Within hybrid DFT (HSE06), MgMnCr4Se8 (I-4m2) is found to have a theoretical largest energy gap near the Fermi level of 1.300 eV, a theoretical electronic gap between occupied and empty levels of 1.300 eV and a highest spin magnetic moment among all atomic sites of 4.510 μB.

A neutral missing In atom (V_In) (site 6 of 8) in In8P5As3 (P3m1) (calculated in a cell of 48 atoms) was studied in HISS (remark: doubtful: the moment doesn't fit the electron count, so bands are partly filled on this k-mesh), where its theoretical largest energy gap near the Fermi level equals 0.328 eV, its theoretical electronic gap between occupied and empty levels equals 0.000 eV, its net μ_spin per cell equals 2 μB and its highest spin magnetic moment among all atomic sites equals 0.470 μB.

A neutral missing O atom (V_O) in CdCrO6I (P312) (calculated in a cell of 27 atoms) was studied in DFT (r2SCAN) (remark: not the ground state), where its theoretical largest energy gap near the Fermi level equals 0.920 eV and its theoretical electronic gap between occupied and empty levels equals 0.920 eV.

Within hybrid DFT (HSE06), a Pb-for-Cu substitution (Pb_Cu) (site 1 of 2) in kesterite ZnCu2GeS4 (I-4) (site fraction 1/8) is found to have a theoretical largest energy gap near the Fermi level of 1.268 eV and a theoretical electronic gap between occupied and empty levels of 0.000 eV. As measured, undoped ZnCu2GeS4 (kesterite, I-4) has a band gap of 1.85 eV (direct).

Within DFT (r2SCAN), Pt4Ti4GeSi3 (R3m) is found to have a theoretical largest energy gap near the Fermi level of 1.085 eV and a theoretical electronic gap between occupied and empty levels of 1.085 eV.

Within mTASK, Al2Ga3In2Sb7 (Imm2) is found to have a theoretical largest energy gap near the Fermi level of 0.907 eV and a theoretical electronic gap between occupied and empty levels of 0.907 eV.

Cd substituting for Zn in stannite CuZn2InS4 (I-42m) (6.25% Cd) was studied in hybrid DFT (HSE06), where its theoretical largest energy gap near the Fermi level equals 2.019 eV and its theoretical electronic gap between occupied and empty levels equals 2.019 eV.

A neutral Ta self-interstitial (Ta_i) in TaCu3S3Te (R3m) (calculated in a cell of 32 atoms) was studied in hybrid DFT (HSE06), where its theoretical largest energy gap near the Fermi level equals 0.679 eV, its theoretical electronic gap between occupied and empty levels equals 0.661 eV, its net μ_spin per cell equals 1 μB and its highest spin magnetic moment among all atomic sites equals 0.461 μB.

Within MN15, a neutral Si vacancy (site 7 of 11) in Ge5Si11 (P3m1) (64-atom cell) (remark: doubtful: the cell, or its vacuum, may be too small for this result) is found to have a theoretical largest energy gap near the Fermi level of 2.018 eV and a theoretical electronic gap between occupied and empty levels of 2.018 eV.

A P-for-O substitution (P_O) (site 2 of 3) in Ti2LaKO6 (Imm2) (site fraction 1/24) was studied in hybrid DFT (HSE06), where its theoretical largest energy gap near the Fermi level equals 1.834 eV, its theoretical electronic gap between occupied and empty levels equals 1.834 eV, its net μ_spin per cell equals 1 μB and its highest spin magnetic moment among all atomic sites equals 0.483 μB.

Within DFT (r2SCAN), Cd substituting for Al in AlVO4 (F-43m) (1 in 8) is found to have a theoretical largest energy gap near the Fermi level of 3.756 eV and a theoretical electronic gap between occupied and empty levels of 0.000 eV.

V substituting for Ti (site 1 of 3) in Ti5Pt5Ge2Si3 (Imm2) (1 in 10) was studied in hybrid DFT (HSE06) (remark: doubtful), where its theoretical largest energy gap near the Fermi level equals 1.145 eV.

Within evGW0@r2SCAN, two-layer pseudowollastonite (CaSiO3) (C2/c) is found to have a theoretical largest energy gap near the Fermi level of 7.598 eV and a theoretical electronic gap between occupied and empty levels of 7.598 eV.

Within mBEEF, Cd substituting for Al (site 2 of 3) in InGaAl3P5 (P1) (1 in 12) is found to have a theoretical largest energy gap near the Fermi level of 2.045 eV and a theoretical electronic gap between occupied and empty levels of 0.000 eV.

Within DFT (r2SCAN), Al2SrTe4 (I422) is found to have a theoretical largest energy gap near the Fermi level of 1.925 eV and a theoretical electronic gap between occupied and empty levels of 1.925 eV.

A Na-for-Ta substitution (Na_Ta) (site 1 of 2) in TaBiO4 (P-1) (site fraction 1/4) was studied in DFT (r2SCAN), where its theoretical largest energy gap near the Fermi level equals 1.694 eV and its theoretical electronic gap between occupied and empty levels equals 1.694 eV. When undoped TaBiO4 (P-1) is measured, the band gap is 3.06 eV (powder, UV-vis diffuse reflectance).

A neutral O self-interstitial (O_i) in WSn3Cd3O12 (R3) (calculated in a cell of 38 atoms) was studied in DFT (r2SCAN), where its theoretical largest energy gap near the Fermi level equals 2.237 eV and its theoretical electronic gap between occupied and empty levels equals 2.237 eV.

A Se-for-Nb substitution (Se_Nb) in cubic double perovskite NbAlSr2O6 (site fraction 1/4) was studied in HISS (remark: doubtful), where its theoretical largest energy gap near the Fermi level equals 2.070 eV.

An Ag-for-Si substitution (Ag_Si) in C40 CrSi2 (P6_222) (site fraction 1/18) was studied in AM05, where its theoretical largest energy gap near the Fermi level equals 0.217 eV and its theoretical electronic gap between occupied and empty levels equals 0.000 eV. As measured, undoped CrSi2 (P6222) has a band gap of 0.3 eV (approximate value).

A Mo-for-Ni substitution (Mo_Ni) in trirutile Ta2NiO6 (site fraction 1/4) was studied in hybrid DFT (HSE06) (remark: doubtful), where its theoretical largest energy gap near the Fermi level equals 1.808 eV, its theoretical electronic gap between occupied and empty levels equals 0.000 eV, its net μ_spin per cell equals 2 μB and its highest spin magnetic moment among all atomic sites equals 2.483 μB.

InScY2N4 (Pmm2) was studied in GW (G0W0 from r2SCAN), where its theoretical largest energy gap near the Fermi level equals 1.250 eV and its theoretical electronic gap between occupied and empty levels equals 1.250 eV.

RhKTe2 (P-3m1) was studied in hybrid DFT (HSE06), where its theoretical largest energy gap near the Fermi level equals 0.956 eV and its theoretical electronic gap between occupied and empty levels equals 0.956 eV.

A Cl-for-O substitution (Cl_O) (site 4 of 5) in W2LaRbO8 (C2/m) (site fraction 1/16) was studied in hybrid DFT (HSE06), where its theoretical largest energy gap near the Fermi level equals 2.786 eV, its theoretical electronic gap between occupied and empty levels equals 2.220 eV and its net μ_spin per cell equals 1 μB.

Within hybrid DFT (HSE06), an Al-for-Si substitution (Al_Si) in zircon-type HfSiO4 (16.7% Al substitution) is found to have a theoretical largest energy gap near the Fermi level of 6.506 eV, a theoretical electronic gap between occupied and empty levels of 0.414 eV, a net μ_spin per cell of 0.998 μB and a highest spin magnetic moment among all atomic sites of 0.178 μB. When undoped HfSiO4 (amorphous) is measured, the band gap is 6.0 eV.